When MgScZnSn [F-43m] is calculated with AM05, the atomic volume is 19.9 Å^3/atom. When NbHfO₄ [I4̄m2, #119] (at 4 gigapascals) is calculated with DFT-r2SCAN, the atomic volume is 13.3 Å^3/atom. When In$_{5}$P$_{3}$SO$_{2}$ [Pmm2] is calculated with DFT-r2SCAN, the atomic volume is 24.6 Å^3/atom. When BaPt$_{3}$ [R-3m] is calculated with vdW-DF-cx, the atomic volume is 24.0 Å^3/atom. When ScHOSe [P2$_{1}$/m] is calculated with mBEEF, the atomic volume is 14.7 Å^3/atom. We ran DFT-r2SCAN on Zn$_{3}$InGaSe$_{6}$ [R3m] and found that its atomic volume is 24.0 Å^3/atom. When Ag$_{2}$TiSeTe$_{2}$ [Cmc2$_{1}$] is calculated with DFT (LDA), the atomic volume is 27.1 Å^3/atom. When ScAlGa [Cmcm] is calculated with DFT-PBEsol, the atomic volume is 17.8 Å^3/atom. When InGa$_{4}$As$_{5}$ [R3m] is calculated with DFT-r2SCAN, the atomic volume is 23.9 Å^3/atom. Experimentally, TaO2 (I41/a) has a volume of 11.31 Å³/atom (diffraction). We ran SCAN+rVV10 on TaO$_{2}$ (tantalum dioxide) [P-3m1] and found that its atomic volume is 12.3 Å^3/atom. We ran DFT-HSE06 on NiAg$_{3}$In$_{2}$ [P2/m] and found that its atomic volume is 17.8 Å^3/atom. When ZrPtZn [Cmcm] is calculated with DFT-PBEsol, the atomic volume is 17.0 Å^3/atom. When RuNiCuAl$_{3}$ [P4mm] is calculated with DFT-PBEsol, the atomic volume is 12.7 Å^3/atom. We ran DFT-PBEsol on Al$_{2}$Se$_{2}$Te [I4$_{1}$md] (under uniaxial strain of -4.5% in the [100] direction) and found that its atomic volume is 27.2 Å^3/atom. When B$_{3}$AlN$_{4}$ [Cm] is calculated with DFT-r2SCAN, the atomic volume is 7.4 Å^3/atom. When Y$_{2}$ZnC [P6$_{3}$/mmc] is calculated with BEEF-vdW, the atomic volume is 21.3 Å^3/atom. In the lab, unstrained Ti6O (P-31m) shows a volume of 15.43 Å³/atom (diffraction). We ran DFT-PBEsol on Ti$_{6}$O [P-31m] (-1% (11-20) biaxial strain) and found that its atomic volume is 14.6 Å^3/atom. We ran DFT-PBEsol on InLa$_{2}$ [Cmcm] and found that its atomic volume is 31.5 Å^3/atom. When Cd$_{2}$Sn$_{2}$As$_{2}$BiSb [C2] (at 2 GPa) is calculated with r2SCAN+SOC, the atomic volume is 30.9 Å^3/atom. We ran SevenNet-l3i5 (machine-learned potential) on V$_{4}$SnTe$_{8}$ [F-43m] and found that its atomic volume is 28.3 Å^3/atom. When MgY$_{2}$Ag [P4/mmm] is calculated with DFT-HSE06, the atomic volume is 25.8 Å^3/atom. We ran DFT-r2SCAN on TiZnCu₂S₂Se₂ [Fmm2, No. 42] and found that its atomic volume is 20.3 Å^3/atom. We ran rVV10 on Ga$_{2}$AlTe$_{3}$ [C2/m] (under uniaxial strain of +1.2% in the [010] direction) and found that its atomic volume is 31.8 Å^3/atom. When CaBiO3 [R3] (at 10 GPa) is calculated with DFT-r2SCAN, the atomic volume is 13.5 Å^3/atom. When PbSnSTe [P21/m] is calculated with DFT-r2SCAN, the atomic volume is 29.8 Å^3/atom. When Bi$_{2}$O$_{2}$Te (bismuth oxytelluride) [I4/mmm] (-1.6% (001) biaxial strain) is calculated with DFT-PBEsol, the atomic volume is 19.5 Å^3/atom. We ran DFT-PBEsol on FeCo5 [P-62m] and found that its atomic volume is 10.5 Å^3/atom. We ran DFT-r2SCAN on Ti2Nb2N3 [C2/m] and found that its atomic volume is 11.3 Å^3/atom. We ran DFT-r2SCAN on Sc$_{2}$SiGe [Pm] and found that its atomic volume is 18.5 Å^3/atom. We ran DFT-PBEsol on Ti2Si3 [P63/mmc] and found that its atomic volume is 16.1 Å^3/atom. We ran DFT-r2SCAN on TaNb2W3C3 [P3m1] and found that its atomic volume is 13.2 Å^3/atom. We ran DFT-r2SCAN on MgSc$_{3}$Ag$_{2}$ [P4/mmm] and found that its atomic volume is 21.1 Å^3/atom.